DFT results

| Compound | Space group | Case | Theory | Remark | Result | measured |
|---|---|---|---|---|---|---|
| BeBa₂N₂ | I4/mmm | under uniaxial strain of -1.5% in the [100] direction | DFT-PBEsol | doubtful | average high-frequency dielectric constant 6.781; static refractive index n(0) averaged over directions 2.604 | - |
| Ni₂ZnCa₂ | Immm | - | PET-OMat-S (machine-learned potential) | - | formation energy from the elements -0.25 eV/atom | - |
| Cu₃Rh₂ | I4/mmm | - | PET-OMat-S (machine-learned potential) | - | Voigt–Reuss–Hill shear modulus 60.20 GPa; VRH Young's modulus 161.7 GPa; C11 241.2 GPa; C12 125.0 GPa; C13 154.9 GPa; C33 194.2 GPa | - |
| Zr2GaS4 | P2/m | - | DFT-PBEsol | - | min. optical phonon freq. at Γ (imag. as negative) 44.28 cm-1; total EPC strength λ 0.605; average distance an electron travels between collisions at 300 K 3.058 nm | - |
| CdAg₂SiS₂Se₂ | Fmm2 | - | DFT-PBEsol | - | mean atomic volume 23.2 A^3/atom | - |
| FePdOTe | P4/nmm | - | optB88-vdW+U | - | density of electronic states g(E) within roughly 0.2 eV on either side of the Fermi level 0.431 states/eV per atom; spin polarization ratio near the Fermi energy -2.79 %; maximum local spin moment 3.843 μB | - |
| AgInAs₂ | P2/m | - | optB88-vdW | - | mean atomic volume 24.1 A^3/atom | - |
| CuNa₂As | Cmcm | under uniaxial strain of +1% in the [001] direction | DFT-HSE06 | - | mean atomic volume 21.3 A^3/atom | - |
| AlInBaGe₂ | P3m1 | - | DFT-r2SCAN | - | density of electronic states g(E) within roughly 0.2 eV on either side of the Fermi level 0.077 states/eV per atom | - |
| HfMgO₃ | R3c | constrained to the MgTiO₃ lattice | r2SCANh | - | calculated electronic band gap 7.01 eV | - |
| HfNa₂Rb₂Te₄ | C222 | - | MS0 | - | mh* (harmonic average over directions) 0.970 m_0 | - |
| BaAgGe | P-6m2 | - | DFT-PBEsol | - | formation energy from the elements -0.41 eV/atom | - |
| GaPS2TeSe | P1 | on the lattice of AlPS2TeSe | DFT-r2SCAN | without LO-TO splitting | highest optical phonon frequency at Γ 508 cm-1 | - |
| Al₂Mg₃O₆ | R3m | - | DFT-r2SCAN | - | mass per unit volume 3.226 g/cm^3; average nearest-neighbor distance 1.916 angstrom; unit-cell parameter a 3.137 angstrom; unit-cell edge length c 40.39 angstrom; mean first-shell distance at the Al site 1.943 angstrom | - |
| RhAgK₂F₆ | Fm3̄m | - | DFT-r2SCAN | - | calculated electronic band gap 2.05 eV | - |
| BaSiTeO6 | P-6c2 | - | vdW-DF2 | - | mean atomic volume 14.9 A^3/atom | - |
| SrKSCl | R3m | - | DFT-PBEsol | - | min. optical phonon freq. at Γ (imag. as negative) 101.0 cm-1; average high-frequency dielectric constant 3.353; lattice thermal conductivity at 300 K, averaged over x, y and z 2.453 W/(m·K); 300 K lattice thermal conductivity (LTC) transverse to the c axis 3.018 W/(m·K); c-axis κ_lat at 300 K 1.322 W/(m·K); mean phonon thermal conductivity κph at 300 K, excluding phonon-isotope scattering 2.472 W/(m·K) | - |
| LuScO2S | P4mm | - | DFT-PBEsol | - | formation energy from the elements -3.10 eV/atom | - |
| InCu₂Sr₂Si | P4mm | - | DFT-r2SCAN | - | formation energy from the elements -0.31 eV/atom | - |
| BaSi2 | P6/mmm | -3% biaxial strain in the (11-20) plane | DFT-PBEsol | - | density of electronic states g(E) within roughly 0.2 eV on either side of the Fermi level 0.525 states/eV per atom; mean magnitude of the group velocity on the Fermi surface 5.375 10⁵ m/s; mean in-plane stress (negative in compression) -3.482 GPa | - |
| Sc₂Te₃ | P2₁/m | - | DFT-r2SCAN | - | mh* (harmonic average over directions) 0.244 m_0 | - |
| Ir₃Mg | Imm2 | (001) biaxial strain, ε = -1.5% | DFT (LDA) | - | mean atomic volume 13.8 A^3/atom | - |
| SnS₂ | Fd3̄m | under uniaxial strain of -3.6% in the [001] direction | DFT (LDA) | without LO-TO splitting | highest optical phonon frequency at Γ 325 cm-1 | unstrained SnS2 (P-3m1): highest zone-centre phonon = 339 cm⁻¹ (single crystal, room-temperature far-infrared reflectivity) |
| BaAs | P6̄m2 | - | DFT-PBEsol | - | mean atomic volume 34.9 A^3/atom | - |
| ordered Sc₀.₇₅In₀.₂₅N | Cmmm | - | DFT-r2SCAN | - | mean atomic volume 11.8 A^3/atom | - |
| VY₂AsO₈ | I4̄m2 | - | r2SCAN+D3(BJ)-ATM | doubtful: it includes the strain energy of another functional's geometry | formation energy from the elements -2.99 eV/atom | - |
| Co₃BeTa₂ | R3̄m | constrained to the Ta₂BeNb₃ lattice | DFT-PBEsol | - | min. optical phonon freq. at Γ (imag. as negative) 27.69 cm-1 | - |
| Pd₂NiNa₂Se₄ | Fmmm | - | vdW-DF3-opt2 | - | calculated electronic band gap 0.00 eV | - |
| AlCoRuTa | P4mm | - | PET-OMat-S (machine-learned potential) | - | Voigt–Reuss–Hill shear modulus 83.02 GPa; VRH Young's modulus 218.7 GPa; C11 286.1 GPa; C12 164.8 GPa; C13 148.4 GPa; C33 301.8 GPa | - |
| Rb3RhH6 | Fm-3m | -0.8% uniaxial strain along [110] | WC | - | elastic strain energy 0.089 meV per atom; stress along the uniaxial loading direction (positive for tension) -0.256 GPa | - |
| Ca₃BaSbTe₂Cl | Immm | - | AM05 | doubtful: the cell and its end members may not have kept one structure | mixing enthalpy with respect to I4/mmm Ba₄SbTe₂Cl and I4/mmm Ca₄SbTe₂Cl 28.92 meV per atom | - |
| WVZr | Imma | - | DFT-r2SCAN | - | formation energy from the elements -0.07 eV/atom | - |